DFT results

According to DFT (PBE), Co2FeTl (Fm-3m, #225) (remark: doubtful) has a DOS within ~0.2 eV of EF of 0.390 states/eV per atom and an electron spin polarization in an energy window around EF of 3.01 %.
At the DFT (PBE) level, cadmium tin phosphide (P3m1, #156) (+1% uniaxial strain along [11-20]) shows a DOS within ~0.2 eV of EF of 0.134 states/eV per atom, an energy difference ΔE with respect to the unstrained lattice of 0.506 meV per atom and a tension-positive uniaxial stress of 0.565 GPa.
According to DFT (PBEsol), ordered AlAs0.25P0.75 (P-43m, #215) (-0.75% biaxial strain in the (111) plane) has a lowest zone-center optical phonon frequency (negative if imaginary) of 110.8 cm-1.
According to PET-MAD-S 1.6 (machine-learned potential), rock-salt cesium iodide (-1.5% biaxial strain in the (001) plane) has a volume per atom of 56.9 Å³ per atom. Experimentally, unstrained CsI (Pm-3m) has a volume of 47.62 Å³/atom (diffraction).
At the PW91 level, Ti2CrN3 (C2/c) shows a magnetic moment per atom of 0.25 μB/atom.
According to DFT (LDA), In4Al2N4AsP (Cm) (+3% uniaxial strain along [010], other dimensions held) has an energy difference ΔE with respect to the unstrained lattice of 8.317 meV per atom and a tension-positive uniaxial stress of 5.188 GPa.
At the DFT (LDA) level, Ag2CoSn (Pm, #6) (no spin) (remark: doubtful: it includes the strain energy of another functional's geometry) shows an energy relative to the ferromagnetically initialized state of -39.48 meV per Co atom.
At the PET-MAD-S 1.6+D3(BJ) (machine-learned potential) level, Sr2TiSnO6 (Fm-3m, #225) shows a volume per atom of 12.6 Å³ per atom.
At the DFT (PBE) level, LaYAl2O6 (Fm-3m, #225) shows a volume per atom of 10.7 Å³ per atom.
At the PBEsol+U level, CaMnF4 (I4/mcm, #140) (-1.2% biaxial strain in the (001) plane) shows a maximum local spin moment of 4.731 μB.
At the DFT (r2SCAN) level, ScGaAl2N4 (P3m1) (P3m1 order with 20% unlike pairs) shows a calculated bandgap of 3.40 eV.
At the DFT (r2SCAN) level, SrC2N2S2 (C2/c, #15) (-3% biaxial strain in the (001) plane) shows an a-axis lattice constant of 9.718 angstrom, a lattice constant b of 6.411 angstrom, a lattice parameter c of 8.289 angstrom, a calculated density of 2.622 g/cm^3, a mean distance to the closest neighbouring atom of 1.519 angstrom and a minimum first-shell distance around S of 1.616 angstrom. When SrC2N2S2 (C2/c) is measured, a = 9.855, b = 6.629, c = 8.196 Å (diffraction, on the paper's own axes).
According to DFT (PBEsol), ordered ScIn0.5Ga0.5O3 (R3, #146) (-2% uniaxial strain along [0001]) has a strain averaged over the two transverse directions of 0.522 %.
According to SCAN, simple cubic Bi (Pm-3m) has a volume per atom of 33.8 Å³ per atom. Measurements on Bi (R-3m) find a volume of 35.38 Å³/atom (diffraction).
According to PET-MAD-S 1.6 (machine-learned potential), TlPbI2Br (P4/mmm, #123) (at 6 GPa) has a volume per atom of 37.8 Å³ per atom.
According to DFT (PBE), Ruddlesden–Popper K2La2Ti3O10 (-0.8% biaxial strain in the (110) plane) has an a-axis lattice constant of 3.901 angstrom, a lattice parameter c of 29.81 angstrom, a calculated density of 4.829 g/cm^3, a mean distance to the closest neighbouring atom of 2.075 angstrom, a minimum first-shell distance around Ti of 1.757 angstrom and a longest Ti–neighbour distance in the first coordination sphere of 1.951 angstrom. Measurements on unstrained K2La2Ti3O10 (Ruddlesden-Popper type, I4/mmm) find a = 3.877, c = 29.824 Å.
At the DFT (PBE) level, carobbiite (potassium fluoride) (+3.6% biaxial strain in the (111) plane) shows a lowest zone-center optical phonon frequency (negative if imaginary) of 146.0 cm-1, an orientationally averaged electronic relative permittivity εr,∞ of 1.933, a directionally averaged long-wavelength refractive index of 1.390 and a birefringence Δn (ne − no) of -0.007. Experimentally, unstrained KF (Fm-3m) has an electronic permittivity of 1.85 and a refractive index of 1.36 (298 K, visible light).
According to PBE+D3(BJ), SnSbCl (P3m1) (at 4 GPa) has an a-axis lattice constant of 4.238 angstrom, a lattice parameter c of 5.218 angstrom, a calculated density of 5.647 g/cm^3, a mean distance to the closest neighbouring atom of 2.870 angstrom, a minimum first-shell distance around Sn of 2.784 angstrom and a longest Sn–neighbour distance in the first coordination sphere of 3.040 angstrom.
According to DFT (PBEsol), Sc2GaAl3N6 (Cm, #8) (-1% uniaxial strain along [100]) has an electron effective mass of 0.43 mₑ.
According to DFT (r2SCAN), Mn2Ni2N (Cmmm, #65) has a DOS within ~0.2 eV of EF of 0.489 states/eV per atom, an electron spin polarization in an energy window around EF of 15.17 % and a maximum local spin moment of 3.414 μB.
At the PBE0@PBE level, La2YAl3O9 (P-3m1, #164) (+1.6% uniaxial strain along [11-20], other dimensions held) shows a calculated bandgap of 5.56 eV.
According to rev-vdW-DF2, ZrTiVN3 (P-3m1, #164) (P-3m1 order with 33% unlike pairs) (remark: doubtful: it includes the strain energy of another functional's geometry) has a relative energy E_rel (reference: P3m1 ordering) of 0.905 meV per atom.
At the HSE06@PBE level, spinel CdY2Se4 (+2.25% shear strain between [110] and [001]) shows a calculated bandgap of 1.43 eV.
At the r2SCAN+rVV10 level, ScV2CoH6 (Amm2, #38) shows a DOS within ~0.2 eV of EF of 0.428 states/eV per atom.
According to MACE-MPA-0 (machine-learned potential), AuPb2Sn2 (Ccc2) (+2% biaxial strain in the (001) plane) has an energy difference ΔE with respect to the unstrained lattice of 3.376 meV per atom and a ⟨σ∥⟩ (tension positive) of 0.942 GPa.
According to DFT (r2SCAN), Li2MnNb3O8 (R3m) has a magnetic moment per atom of 0.14 μB/atom.
At the DFT (PBE) level, ScGa3O6 (P-3m1, #164) shows a formation enthalpy of -2.22 eV/atom.
At the HSEsol level, RbYCr2O6 (P4/mmm, #123) (-2.4% uniaxial strain along [100]) shows a calculated bandgap of 0.00 eV.
At the DFT (PBE) level, AlIn2P2As (I-4m2, #119) (remark: without LO-TO splitting) shows an ω_max(Γ) of 387 cm-1.
According to PET-MAD-S 1.6 (machine-learned potential), K2FCl (P4/mmm, #123) has an elastic constant C44 of 9.03 GPa, a Voigt-Reuss-Hill Poisson ratio ν_VRH of 0.259, a longitudinal wave velocity of the polycrystalline aggregate of 4.451 km s⁻¹, a transverse elastic wave velocity in the polycrystal of 2.538 km s⁻¹ and a θD from elastic constants of 283.1 K.
According to DFT (PBE), RbPb2O6I (Fm-3m, #225) has a calculated density of 7.067 g/cm^3, a mean distance to the closest neighbouring atom of 2.205 angstrom, an a-axis lattice constant of 8.791 angstrom and a mean bond length between the Rb site and its 6 nearest neighbours of 2.494 angstrom.
According to WC, a 2D sheet of WSSe (+4% uniaxial strain along a shortest lattice vector, other dimensions held) has a conduction band minimum below the vacuum level of 4.10 eV.